According to HSE06@PBE, MgSn3O4 [P4mm] (pressurized to 1.5 GPa) has a computed minimum direct band gap of 2.429 eV.

At the MACE-MPA-0 (machine-learned potential) level, Ga3AlP4 [P3m1] (+1% uniaxial strain along [0001]) shows an E_strained − E_unstrained of 1.095 meV per atom and a uniaxial stress (tension positive) of 1.663 GPa.

At the PBE level, Ga2TaNbN4 [P-6m2] (P-6m2 configuration, 40% heteroatomic pairs) shows a V/N of 10.2 A^3/atom.

According to AM05, In2O [Pn-3m] has a V/N of 22.1 A^3/atom.

According to WC, SrPbHf2O6 [Pmm2] has a computed minimum direct band gap of 3.632 eV.

At the r2SCAN level, ZrWSi [P-62m] shows a D_calc of 10.01 g/cm³, a mean distance to the closest neighbouring atom of 2.635 Å, a unit cell dimension a of 7.043 Å, a cell length c of 3.512 Å and an avg. NN distance at the W site (12 neighbors) of 2.892 Å.

At the modified Tersoff (force field) level, Si [C2/m] (+1.6% equibiaxial strain in (001), other strain components zero) shows a lowest optical phonon frequency at Γ (imaginary shown as negative) of 93.56 cm⁻¹.

According to vdW-DF-C09, BN [P63/mmc] ((0001) plane strained biaxially by -0.5%) (remark: doubtful) has a hole effective mass (harmonic mean over directions) of 1.093 m_e.

According to SCAN, fcc Pt (pressurized to 12 GPa) has a V/N of 14.3 A^3/atom. In the lab, Pt (Fm-3m) at ambient pressure shows a volume of 15.08 Å³/atom (diffraction).

At the PBE level, double perovskite Ba2FeMoO6 [Fm-3m] (at 6 GPa) shows a V/N of 12.9 A^3/atom. Experiment gives Ba2FeMoO6 (Fm-3m) at ambient pressure a volume of 13.13 Å³/atom (diffraction).

According to rev-vdW-DF2, MnSe [P4/nmm] (constrained to the FeSe lattice) has an unscreened plasma frequency along c of 0.992 eV, an orientationally averaged ρλ figure of merit of 23.33 10⁻¹⁶ Ω m², a resistivity–mean free path product in the basal plane of 16.41 10⁻¹⁶ Ω m² and a c-axis resistivity scaling figure of merit (ρ_0λ) of 147.9 10⁻¹⁶ Ω m².

According to vdW-DF-cx, a 2D form of Ga2TeSe (+2% uniaxial strain along the shortest lattice vector) has a lowest optical phonon frequency at Γ (imaginary shown as negative) of 45.10 cm⁻¹.

At the PBE+D3(BJ) level, WMoO4 [P-6m2] (remark: doubtful) shows an orientationally averaged electronic relative permittivity ε_r,∞ of 9.318.

According to PBEsol, TaNb2N3 [Amm2] (-0.75% uniaxial strain along [100]) has a near-Fermi-level density of states (DOS, window half-width ≈ 0.2 eV) of 0.095 states/eV per atom, an E_strained − E_unstrained of 1.555 meV per atom and a uniaxial stress (tension positive) of -5.882 GPa.

At the revPBE level, Pb3Ti2ZrO9 [P4/mmm] shows a m_e* of 0.77 m_e.

At the PBE level, HfO2 [Pca21] shows a heat of formation of -3.54 eV atom⁻¹. Experiment gives HfO2 (phase not stated) a formation enthalpy of -1113 kJ/mol, or -3.845 eV/atom (298 K).

According to MACE-MPA-0 (machine-learned potential), LaYAl2O6 [Fm-3m] has a heat of formation of -3.40 eV atom⁻¹.

According to LAK, AlB3Sb4 [C2/m] (remark: doubtful: it includes the strain energy of another functional's geometry) has a heat of formation of 0.43 eV atom⁻¹.

According to LDA, B2NP [P3m1] ((11-20) plane strained biaxially by +2%) has a lowest optical phonon frequency at Γ (imaginary shown as negative) of 285.1 cm⁻¹.

At the PBEsol level, KGdCo2O6 [P4/mmm] shows a near-Fermi-level density of states (DOS, window half-width ≈ 0.2 eV) of 0.696 states/eV per atom, a spin polarization near the Fermi level of -57.18 % and a maximum local spin moment of 6.786 μB.

According to PBE, Cs2BrI [P4/mmm] (remark: doubtful) has a hole effective mass (harmonic mean over directions) of 1.316 m_e.

At the PBEsol level, CoNiSi4 [R-3m] ((10-10) plane strained biaxially by -1%) shows a computed bandgap energy of 0.00 eV.

According to r2SCAN+SOC, ThPb2 [P4/nmm] has a near-Fermi-level density of states (DOS, window half-width ≈ 0.2 eV) of 0.548 states/eV per atom.

At the LDA level, W7Mo [C2/m] shows a near-Fermi-level density of states (DOS, window half-width ≈ 0.2 eV) of 0.502 states/eV per atom.

According to PET-OMAD-S+D3(BJ) (machine-learned potential), InGaS2 [P63mc] has a lowest optical phonon frequency at Γ (imaginary shown as negative) of 25.10 cm⁻¹.

At the rigid-ion Morse (force field) level, BaSrZr2O6 [Amm2] (+3.6% equibiaxial strain in (001), other strain components zero) (remark: doubtful) shows an E_strained − E_unstrained of 44.65 meV per atom and a mean in-plane normal stress in the tension-positive convention of 12.39 GPa.

At the rSCAN level, ReO3-type WO3 ((001) plane strained biaxially by +1%) shows an E_strained − E_unstrained of 5.340 meV per atom and a mean in-plane normal stress in the tension-positive convention of 6.667 GPa.

At the LDA level, Mo4S4Se3Te [P3m1] (remark: doubtful: it includes the strain energy of another functional's geometry) shows a heat of formation of -0.82 eV atom⁻¹.

According to MACE-MPA-0 (machine-learned potential), hexagonal diamond Sn has an elastic stiffness coefficient c44 of 16.65 GPa.

At the PBEsol level, AgSn [P3m1] (remark: doubtful) shows a near-Fermi-level density of states (DOS, window half-width ≈ 0.2 eV) of 0.338 states/eV per atom.

According to rev-vdW-DF2, Sr2TiSnO6 [P4/m] has a hole effective mass (harmonic mean over directions) of 1.135 m_e.

At the PET-OMAD-S (machine-learned potential) level, MoP [P63/mmc] (started as P63mc) shows a V/N of 14.1 A^3/atom. Measurements on MoP (P-6m2) find a volume of 14.35 Å³/atom (diffraction).